First-principles data

[vdW-DF2] zircon-type yttrium orthoarsenate [I4₁/amd, no. 141]: calculated least direct gap = 3.29 eV
[PBE] L12 Pd₃Pb: formation energy = -0.28 eV per atom; vs experimental value: formation enthalpy -118 kJ/mol, or -0.307 eV per atom (give or take 0.032, by direct synthesis calorimetry)
[revPBE] Na₂Ti₂Sb₂O [I4/mmm, no. 139] (remark: in its own antiferromagnetic order): magnetic moment = 0.00 μB per atom
[r²SCANh] Pb₂V₂O₅(SeO₃)₂ [P-1, no. 2], using the r²SCAN-relaxed structure: calculated band gap = 3.41 eV; vs experimental value: Pb2V2O5(SeO3)2 (triclinic): band gap 2.39 eV
[OFR2] rhombohedral Sb2Te3 [R-3m]: lattice constant a = 4.264 Å, lattice constant c = 31.374 Å; vs experimental value: a = 4.25, c = 30.48 Å (hexagonal)
[HSE06] scheelite-type calcium molybdenum oxide [I4₁/a, no. 88]: lattice constant a = 5.240 Å, lattice constant c = 11.464 Å; vs experimental value: a = 5.226, c = 11.43 Å (scheelite, 298 K, X-ray diffraction)
[MS2] disodium molybdate (Na₂MoO₄) [Fd-3m, no. 227]: calculated least direct gap = 4.74 eV; vs experimental value: optical gap 4.57 eV (absorption edge from [F(R)hv]^2 plot, UV-Vis diffuse reflectance)
[revPBE] cubic perovskite caesium lead chloride: volume = 39.7 Å³ per atom; vs experimental value: volume 35.22 Å³/atom (diffraction)
[LDA] cubic strontium titanium trioxide: highest phonon at Γ with LO-TO splitting = 790 cm⁻¹
[revTPSS] Ag [Fm-3m]: elastic constant C33 = 151 GPa, elastic constant C44 = 60.8 GPa, elastic constant C66 = 60.8 GPa; vs experimental value: C44 46.12 GPa (fcc, single crystal, 300 K)
[HSE06] δ-dierbium trisulfide [P2₁/m, no. 11], using the r²SCAN-relaxed structure (remark: 4f levels left out): calculated least direct gap = 2.30 eV; vs experimental value: band gap 2.58 eV (monoclinic, single crystal)
[AM05] LaCoGe3 [I4mm]: volume = 18.0 Å³ per atom; vs experimental value: volume 18.67 Å³/atom (diffraction)
[r²SCAN] trinickel tetrasulfide (Ni₃S₄) [Fd-3m, no. 227]: magnetic moment = 0.04 μB per atom
[PBE] CsGdHgSe₃ [Cmcm, no. 63]: formation energy = -1.26 eV per atom
[r²SCAN+D3] Cs4Ge(P2Se6)2 [Pca21]: calculated band gap = 1.63 eV; vs experimental value: Cs4Ge(P2Se6)2 (orthorhombic): band gap 2.0 eV
[PBE0] akimotoite (magnesium metasilicate): formation energy = -2.83 eV per atom; vs experimental value: formation enthalpy -1486.6 kJ/mol (ilmenite, 298.15 K)